Calculated properties

InCu2Sb [R-3m] by PET-OMat-S (machine-learned potential) → lowest zone-center optical phonon frequency (negative if imaginary) 90.27 cm-1
ordered FeSn0.5Ge0.5 [P4/mmm] by DFT-LDA → volume per atom 12.9 Å3/atom
Al4P2AsSb [Amm2] by DFT-LDA → hole effective mass mh* harmonically averaged over directions 0.256 mₑ
TiRu2PtAl2 [Cmmm] by HSE06 hybrid DFT → bulk modulus B 230 GPa
Co2ZnSn [Fm-3m], +1.6% biaxial strain in the (110) plane by optB88-vdW → net magnetic moment μ 0.11 Bohr magnetons per atom
AgGaCl3Br [P1] by SevenNet-0+D3(BJ) (machine-learned potential) → volume per atom 27.9 Å3/atom
Zr3S2Se4 [P-3m1], -1% biaxial strain in the (0001) plane by HSE06+D3(BJ) → theoretical Eg^dir 1.303 eV, strain-induced change in total energy 2.304 meV per atom, average in-plane stress (σxx + σyy)/2 (tensile > 0) -1.640 GPa
InSe [Pnnm] by DFT (PBEsol) (remark: doubtful: it relaxed to a cell whose proportions differ from the given one's by over 8%; without LO-TO splitting) → highest Γ-point phonon frequency 223 cm-1; vs experiment: InSe (gamma (layered), R3m): highest zone-centre phonon 227 cm⁻¹ (Raman)
ordered CaGa2Se3.5S0.5 [Pm] by r2SCAN meta-GGA → theoretical VBM–CBM gap 2.21 eV
HfMnIrRh [F-43m] by DFT (PBEsol) → net magnetic moment μ 1.20 Bohr magnetons per atom
CaSn2S3 [I4/mmm] by mBEEF → volume per atom 24.6 Å3/atom
ScIr2Ga [Fm-3m] by DFT (PBEsol) → volume per atom 14.8 Å3/atom